First-principles data

Task: estimate the OFR2 result for gold on the palladium site in LaPdGa2Al4 in P4/mmm (on 1 of 4 sublattice sites).
Answer: DOS near EF (about ±0.4 eV) 0.226 states/eV per atom

Task: estimate the PBEsol result for the (110) surface of BaAgAlH6 in F-43m (5.4 Å film).
Answer: calculated VBM–CBM gap 1.81 eV

Task: estimate the HSE06 result for gallium on the germanium site in TiIrGe in P-62c (on 1 of 12 sublattice sites).
Answer: ΔE_sub -0.12 eV

Q: What does HLE16 give for a sheet of HgSe in Pnma (2 layers)?
A: The calculated VBM–CBM gap is 1.50 eV.
Measurements on bulk HgSe (F-43m) find a band gap of 0.0 eV (zero-gap material).

Task: estimate the HISS result for a (100)-oriented Cu2SiS3 surface in Imm2 (10.9 Å thick film).
Answer: calculated lowest direct bandgap 2.091 eV
In experiments on bulk Cu2SiS3 (Cc), the band gap is 2.56 eV (powder).

Task: estimate the r²SCAN result for Y2FeNiGe4 in Amm2.
Answer: DOS near EF (about ±0.2 eV) 0.571 states/eV per atom

Q: What does HSEsol give for the (100) surface of Hf3CoGe2 in Pnma (15.8 Å film) (remark: doubtful: it includes the strain energy of another functional's geometry)?
A: The specific surface energy is 2.02 J/m2.

Q: What does HSE06 give for a neutral vacancy on the nitrogen sublattice (site 1 of 2) in Zr3W3N4 in C2 (30 atoms/cell)?
A: The DOS near EF (about ±0.4 eV) is 0.314 states/eV per atom.

Q: What does r²SCAN give for B20 PtAl in P213?
A: The bulk modulus K is 204 GPa.

Task: estimate the OFR2 result for Mg8Si3GeO16 in Pm.
Answer: conduction-band effective mass 0.44 m₀

Task: estimate the SevenNet-l3i5 (machine-learned potential) result for Ruddlesden-Popper Sr2TiO4 in I4/mmm.
Answer: mean atomic volume 14.0 Å^3/atom
Experiment gives it a volume of 13.58 Å³/atom (diffraction).

Q: What does HSE12 give for a (10-10)-oriented YAuSi surface in P-62m (12.0 Å thick film) (remark: doubtful: it includes the strain energy of another functional's geometry)?
A: The specific surface energy is 1.64 J/m2.

Task: estimate the SevenNet-l3i5 (machine-learned potential) result for a (101)-oriented V8Cr surface in I4/mmm (8.4 Å thick film).
Answer: specific surface energy 2.81 J/m2

Q: What does PBEsol give for the (110) surface of YSc2Al in P4mm (9.4 Å film)?
A: The specific surface energy is 1.19 J/m2.

Q: What does MACE-MPA-0 (machine-learned potential) give for V3Cr3W2 in R-3m?
A: The bulk modulus K is 291 GPa.

Q: What does r2SCAN+rVV10 give for lead on the silver site (next to 5 Ag and 5 Sc) in Sc2AuAg3 in P4mm (on 1 of 12 sublattice sites)?
A: The ΔE_sub is 0.21 eV.

Q: What does r²SCAN give for a (110)-oriented CsCl-type HfRu surface (9.1 Å thick film)?
A: The specific surface energy is 2.57 J/m2.

Q: What does r2SCAN+rVV10 give for CrRh2 in P63/mmc?
A: The mean atomic volume is 12.9 Å^3/atom.

Q: What does r²SCAN give for H4CrO2Cl2 in C2/m (remark: not the ground state)?
A: The calculated widest band gap in the vicinity of the Fermi level is 1.171 eV and the calculated energy separation between the highest filled and lowest empty states is 1.171 eV.

Task: estimate the r2SCAN-L result for a neutral vacancy on the silver sublattice (site 3 of 4) in Ag7Al in P4/mmm (32-atom host supercell, Ag-rich regime) (remark: doubtful: it includes the strain energy of another functional's geometry).
Answer: energy of formation 0.70 eV

Q: What does HSE06 give for a (110)-oriented La2RuPd surface in Fm-3m (5.0 Å thick film)?
A: The work function Φ is 2.60 eV.

Q: What does r²SCAN give for the (10-10) surface of LaRhSn in P-62m (6.4 Å film)?
A: The average nearest-neighbor distance ⟨dNN⟩ is 2.802 Å, the z_max − z_min of the slab's atomic positions is 5.075 Å and the minimum interatomic distance is 2.662 Å.

Q: What does r²SCAN give for Mn2Co4PdPtNi8 in I-42m?
A: The net magnetization is 1.30 μB per atom.

Task: estimate the HSE06 result for RaN2 in C2/c.
Answer: DOS near EF (about ±0.2 eV) 0.335 states/eV per atom